Computed values

When Al$_{3}$S$_{4}$ (Cmmm) is calculated with r2SCAN, the computed band gap is 0.00 eV. When 3R-Se$_{2}$Ta (P = 6 GPa) is calculated with HSE06+D3(BJ), the computed band gap is 0.00 eV. Experiment gives Se2Ta (R3m) at ambient pressure a band gap of 0 eV (a metal, no gap). When Hf$_{5}$In$_{2}$N$_{3}$ (R$\bar{3}$m) is calculated with HSE06, the computed band gap is 0.00 eV. We ran HSEsol on FeGaNi$_{2}$ (P4/mmm) (P = 2.5 GPa) and found that its computed band gap is 0.00 eV.